DFT results

calcium palladium germanide (Ca₃Pd₄Ge₄) (Immm) by r2SCAN => shear modulus 44 GPa, Young's modulus 114 GPa
alpha-cristobalite SiO2 (P41212) by r2SCAN => shear modulus 43 GPa, Young's modulus 65 GPa; vs measured: shear modulus 39.1 GPa (α-cristobalite, 298 K, Voigt-Reuss-Hill average), Young's modulus 65.2 GPa (single crystal, Brillouin scattering)
Li-Ni-Sn compound Li₂NiSn₂ (I4₁/amd) by r2SCAN => shear modulus 34 GPa, Young's modulus 85 GPa
manganese nitride (Mn₄N₃) (I4/mmm) by r2SCAN => shear modulus 101 GPa, Young's modulus 245 GPa
zinc-blende magnesium telluride by r²SCAN+rVV10 => shear modulus 13 GPa, Young's modulus 35 GPa
Ni-Ir compound Ni₈Ir₃ (C2/m) by r2SCAN => shear modulus 109 GPa, Young's modulus 283 GPa
ilmenite-type ZnSnO3 (R-3) by r²SCAN+U => shear modulus 48 GPa, Young's modulus 131 GPa
gadolinium gallium oxide (Gd₃GaO) (Pnma) by r2SCAN => shear modulus 34 GPa, Young's modulus 91 GPa